ordered Sn<sub>0.5</sub>Si<sub>0.5</sub>STe (Pm), two-dimensional (2D) nanosheet, 2 ML by PBE+D3(BJ) (remark: doubtful) => work function 5.19 eV
TaWMoS<sub>6</sub>, P atom occupying a S lattice site (next to 1 Ta and 2 W) in a sheet, 1 out of 30 by DFT-PBEsol => work function 5.81 eV
FeTeS (P2<sub>1</sub>/c), (001) face, thickness t = 8.9 Å by DFT-PBE (remark: doubtful) => work function 4.61 eV
HfN (P6<sub>3</sub>/mmc), (10-10) face, thickness t = 8.2 Å by DFT-PBEsol => work function 3.17 eV; vs experiment: HfN (Fm-3m): work function 3.7 eV
NbSe<sub>2</sub> (P6<sub>3</sub>/mmc), two-dimensional (2D) nanosheet, 5 ML by DFT (LDA) => work function 5.87 eV; vs experiment: NbSe2 (P63/mmc): work function 5.9 eV
ordered Sn<sub>0.5</sub>Si<sub>0.5</sub>S<sub>0.5</sub>Te<sub>1.5</sub>, two-dimensional (2D) nanosheet by DFT-PBE (remark: doubtful) => work function 4.95 eV
ordered Zr<sub>0.25</sub>Ti<sub>0.75</sub>N (P4/mmm), (110) face, thickness t = 10.8 Å by DFT-PBEsol => work function 2.71 eV
CoNiSi2 (Pmn21), (010) surface, 5.2 Å film by DFT-PBEsol => work function 5.00 eV